First-principles data

When Sr2ScO3Cl in #129 is calculated with r²SCAN, the length of lattice vector a is 4.080 angstrom, the unit-cell edge length c is 14.12 angstrom, the ρ is 4.290 g/cc and the mean nearest-neighbor separation is 2.289 angstrom. In experiments on it, a = 4.081, c = 14.111 Å (single crystal, X-ray diffraction).

We ran r²SCAN on Cu3Au-type VIr3 and found that its length of lattice vector a is 3.816 angstrom, its ρ is 18.75 g/cc and its mean nearest-neighbor separation is 2.698 angstrom. Measurements on it find a = 3.812 Å (diffraction).

When Sr3Al2As4 in #15 is calculated with r²SCAN, the length of lattice vector a is 13.55 angstrom, the b lattice parameter is 10.47 angstrom, the unit-cell edge length c is 6.851 angstrom, the ρ is 4.213 g/cc, the mean nearest-neighbor separation is 2.679 angstrom and the angle β between the conventional lattice vectors a and c is 90.66 deg. In the lab, Sr3Al2As4 (C2/c) shows a density of 4.259 g/cm³ (monoclinic, 200 K, from X-ray cell).

We ran r²SCAN on Mg6ZnO7 in #139 (+2.4% biaxial strain parallel to (110)) and found that its length of lattice vector a is 2.989 angstrom, its unit-cell edge length c is 30.16 angstrom, its ρ is 3.986 g/cc, its mean nearest-neighbor separation is 2.072 angstrom, its shortest Zn nearest-neighbour distance is 2.072 angstrom and its maximum distance from Zn to its first-shell neighbors is 2.191 angstrom.

When Be2Ge2P3As in #5 is calculated with HSE06, the length of lattice vector a is 11.72 angstrom, the b lattice parameter is 5.227 angstrom, the unit-cell edge length c is 5.233 angstrom, the ρ is 3.833 g/cc, the mean nearest-neighbor separation is 2.217 angstrom and the angle β between the conventional lattice vectors a and c is 116.5 deg.

We ran r²SCAN on Mg2Cd4ZnSe7 in #160 and found that its length of lattice vector a is 4.249 angstrom, its unit-cell edge length c is 73.08 angstrom, its ρ is 4.868 g/cc and its mean nearest-neighbor separation is 2.577 angstrom.

We ran r²SCAN on SrBi2HfO6 in R3 and found that its length of lattice vector a is 6.015 angstrom, its unit-cell edge length c is 15.07 angstrom, its ρ is 8.232 g/cc and its mean nearest-neighbor separation is 2.172 angstrom.

We ran HSE06 on BaMg2Se3 in #71 and found that its length of lattice vector a is 4.244 angstrom, its b lattice parameter is 5.475 angstrom, its unit-cell edge length c is 13.63 angstrom, its ρ is 4.434 g/cc, its mean nearest-neighbor separation is 2.740 angstrom and its mean interatomic distance between selenium and its 2 nearest neighbouring atoms is 2.613 angstrom.

We ran rVV10 on CGSe (CuGaSe2) in #6 (at 0.5 GPa) and found that its length of lattice vector a is 4.029 angstrom, its b lattice parameter is 3.989 angstrom, its unit-cell edge length c is 5.439 angstrom, its ρ is 5.534 g/cc, its mean nearest-neighbor separation is 2.489 angstrom and its average distance from the Ga site to its 8 nearest neighbors is 2.694 angstrom. As measured, CuGaSe2 (chalcopyrite, I-42d) at ambient pressure has a density of 5.57 g/cm³ (X-ray density, X-ray diffraction).

We ran r²SCAN on YNbN2 in #194 (+4.5% biaxial strain parallel to (0001)) and found that its length of lattice vector a is 3.332 angstrom, its unit-cell edge length c is 10.84 angstrom, its ρ is 6.684 g/cc, its mean nearest-neighbor separation is 2.337 angstrom, its shortest Nb nearest-neighbour distance is 2.320 angstrom and its maximum distance from Nb to its first-shell neighbors is 2.320 angstrom.

We ran r²SCAN on Y3Ag2Al in #164 and found that its length of lattice vector a is 5.115 angstrom, its unit-cell edge length c is 6.318 angstrom, its ρ is 5.910 g/cc and its mean nearest-neighbor separation is 3.084 angstrom.

When Y2SbTe in R3m is calculated with r²SCAN, the length of lattice vector a is 4.291 angstrom, the unit-cell edge length c is 22.61 angstrom, the ρ is 5.900 g/cc and the mean nearest-neighbor separation is 3.063 angstrom.

We ran r2SCAN+D3(BJ) on ZrSnS2Se2 in #8 and found that its length of lattice vector a is 13.62 angstrom, its b lattice parameter is 3.728 angstrom, its unit-cell edge length c is 6.535 angstrom, its ρ is 4.833 g/cc, its mean nearest-neighbor separation is 2.599 angstrom and its angle β between the conventional lattice vectors a and c is 116.5 deg.

We ran PBEsol on GdIr2Ga2 in #139 (under uniaxial strain of -2% in the [001] direction) and found that its length of lattice vector a is 4.226 angstrom, its unit-cell edge length c is 9.774 angstrom, its ρ is 12.96 g/cc, its mean nearest-neighbor separation is 2.593 angstrom, its shortest Ir nearest-neighbour distance is 2.445 angstrom and its maximum distance from Ir to its first-shell neighbors is 2.445 angstrom.

We ran HSE06 on Ba4Au2AsP in P2/m and found that its length of lattice vector a is 8.285 angstrom, its b lattice parameter is 4.757 angstrom, its unit-cell edge length c is 8.241 angstrom, its ρ is 5.685 g/cc, its mean nearest-neighbor separation is 3.288 angstrom and its angle β between the conventional lattice vectors a and c is 109.4 deg.

We ran r²SCAN on SrRuIrSi2 in #119 and found that its length of lattice vector a is 4.184 angstrom, its unit-cell edge length c is 10.32 angstrom, its ρ is 8.033 g/cc and its mean nearest-neighbor separation is 2.560 angstrom.